Simulation summary

alpha-WO₃ (space group P4/ncc); revPBE (remark: doubtful: it includes the strain energy of another functional's geometry); formation energy per atom: -2.00 eV atom⁻¹ [experiment: WO3 (P21/c): formation enthalpy = -842.9 kJ/mol, or -2.184 eV/atom]
B₂NSb (space group Amm2), on the lattice of B2NAs; DFT (LDA); N(E) within ~0.4 eV of E_F: 0.180 states/eV per atom
antiperovskite Fe₃AlC; DFT-PBEsol; net magnetic moment μ: 0.60 μB/atom
ordered Ge₁.₅Si₁.₅N₄ (space group Cc), +1% biaxial strain in the (001) plane; CHGNet 0.3.0 (machine-learned potential); strain energy per atom: 2.088 meV per atom; mean in-plane stress (negative in compression): 2.803 GPa
Hf₂ZrMoO₈ (space group Amm2); DFT-PBE; formation energy per atom: -3.00 eV atom⁻¹
PdCo₃GeSi₃ (space group Pm); DFT-PBE; mass density: 7.084 g/cm³; mean nearest-neighbour (NN) spacing: 2.312 angstrom; a-axis lattice constant: 5.331 angstrom; cell length b: 3.193 angstrom; c-axis lattice parameter: 6.060 angstrom; interaxial angle β in the conventional cell: 90.50 deg
Cd3ZnSe4 (space group P1), on the lattice of Cd3ZnS4; DFT (LDA) (remark: doubtful: the cells may differ in a second way, such as a distortion that only some of them made, so their differences needn't come from the stated change); mean nearest-neighbour (NN) spacing: 2.412 angstrom; mean Se-site bond distance (CN = 4): 2.467 angstrom
ordered Si₃.₅Ge₀.₅C₃ (space group R3m), at 4 GPa; rev-vdW-DF2; a-axis lattice constant: 3.047 angstrom; c-axis lattice parameter: 60.45 angstrom; mass density: 3.498 g/cm³; mean nearest-neighbour (NN) spacing: 1.916 angstrom; smallest first-neighbour distance of silicon: 1.867 angstrom; longest Si–neighbour distance in the first coordination sphere: 1.901 angstrom
LaB₆ (space group Pm3̄m); SevenNet-l3i5 (machine-learned potential); lowest q = 0 optical phonon frequency ν_opt (minus sign if imaginary): 126.7 cm-1
BiSbTe₃ (space group R3m); WC (remark: doubtful: the gap is so narrow that the bands may be crossed or inverted); calculated lowest direct bandgap: 0.049 eV
Ga₂ScN₃ (space group P3m1), on the lattice of Ga2AlN3; DFT-PBEsol; lowest q = 0 optical phonon frequency ν_opt (minus sign if imaginary): 75.26 cm-1; ⟨ε_∞⟩: 6.252
HfGeZr₂Se₈ (space group P4̄2m); RPBE; calculated lowest direct bandgap: 0.400 eV
ZnIn₂S₄ (space group Aem2); PET-OMat-S (machine-learned potential); G_VRH: 18.68 GPa; VRH Young's modulus: 47.09 GPa; Γ-point frequency of the computational cell's topmost phonon branch: 322.2 cm-1; energy difference ΔE with respect to the I4̄ ordered configuration: 10.63 meV per atom; Poisson's ratio ν_H in the Hill approximation: 0.260; longitudinal sound velocity v_l (polycrystalline): 3.786 km s⁻¹
W2PtNi (space group C2/m); DFT-PBE; mean W-site bond distance (CN = 12): 2.758 angstrom
InAlO₃ (space group Cm); DFT-PBEsol; average distance from the Al site to the atoms in its nearest-neighbour shell: 1.906 angstrom
MgZn4O5 (space group C2/m), -1% biaxial strain in the (001) plane; r²SCAN+D4; effective mass of electrons: 0.25 mₑ
MoMn4BP (space group Cmc21); DFT-PBE; formation energy per atom: -0.31 eV atom⁻¹
IrRhCo₂ (space group R3̄m); DFT (LDA); N(E) within ~0.2 eV of E_F: 1.488 states/eV per atom; mean magnitude of the group velocity on the Fermi surface: 3.415 10⁵ m/s; spin polarization near E_F: -17.18 %; max. atomic spin moment m_s: 1.712 μ_B
Ga₃Al₂P₂Sb₃ (space group Imm2); DFT-PBEsol; volume per atom: 25.0 Å3/atom
InGa3N2As2 (space group Pm), +2.25% biaxial strain in the (001) plane; DFT-PBEsol; longest Ga–neighbour distance in the first coordination sphere: 2.082 angstrom; ε_⊥ (normal to the (001) plane): -1.799 %
Sr₃Ru₂SnO₉ (space group P4/mmm), -2% biaxial strain in the (110) plane; DFT-PBE; a-axis lattice constant: 4.010 angstrom; c-axis lattice parameter: 11.83 angstrom; mass density: 6.353 g/cm³; mean nearest-neighbour (NN) spacing: 2.136 angstrom; smallest first-neighbour distance of ruthenium: 1.922 angstrom; longest Ru–neighbour distance in the first coordination sphere: 2.005 angstrom
Na₂ZnSiO₄ (space group Pc), +2.4% biaxial strain in the (001) plane; DFT-PBE; effective mass of electrons: 0.42 mₑ
matlockite-type BaFBr, +2.4% uniaxial strain along [110]; DFT-PBEsol; a-axis lattice constant: 4.507 angstrom; c-axis lattice parameter: 7.277 angstrom; mass density: 5.308 g/cm³; mean nearest-neighbour (NN) spacing: 2.879 angstrom; smallest first-neighbour distance of fluorine: 2.647 angstrom; longest F–neighbour distance in the first coordination sphere: 2.647 angstrom [experiment: unstrained BaFBr (P4/nmm): a = 4.508, c = 7.441 Å (diffraction), density = 4.96 g/cm³ (291 K)]
K₂SnBr₆ (space group P2₁/c); r²SCAN+rVV10; effective mass of electrons: 0.64 mₑ
AlBNSb (space group P3m1); SevenNet-0 (machine-learned potential); G_VRH: 34.04 GPa; VRH Young's modulus: 89.42 GPa; c11: 119.1 GPa; c12: 48.69 GPa; c13: 61.00 GPa; c33: 146.0 GPa
FeAs2 (space group Pnnm); DFT-PBEsol; volume per atom: 14.7 Å3/atom [experiment: volume = 15.19 Å³/atom (diffraction)]
ordered In₀.₂₅Al₀.₇₅P (space group R3m); DFT-PBE; formation energy per atom: -0.51 eV atom⁻¹
MgFe2O4 (space group I41/amd), +1.6% biaxial strain in the (100) plane; DFT-PBEsol; volume per atom: 10.7 Å3/atom [experiment: unstrained MgFe2O4 (P4122): volume = 9.98 Å³/atom (diffraction)]
Co7Hg5C3 (space group Pmma); DFT-PBE; max. atomic spin moment m_s: 0.870 μ_B
NbVC₂ (space group R3m), on the lattice of NbSiC2; DFT-PBEsol; in-plane ρλ product: 10.86 10⁻¹⁶ Ω m²; ρλ along the c-axis: 12.70 10⁻¹⁶ Ω m²
Ge5Si9 (space group R3m); DFT-PBEsol; formation energy per atom: 0.01 eV atom⁻¹
BiPd (space group P6₃/mmc); DFT-PBE; N(E) within ~0.2 eV of E_F: 0.489 states/eV per atom; mean magnitude of the group velocity on the Fermi surface: 8.255 10⁵ m/s; free-carrier plasma energy averaged over all directions: 6.757 eV; in-plane Drude plasma frequency: 6.966 eV; unscreened plasma frequency along c: 6.317 eV; (ρλ)_avg over directions: 10.43 10⁻¹⁶ Ω m²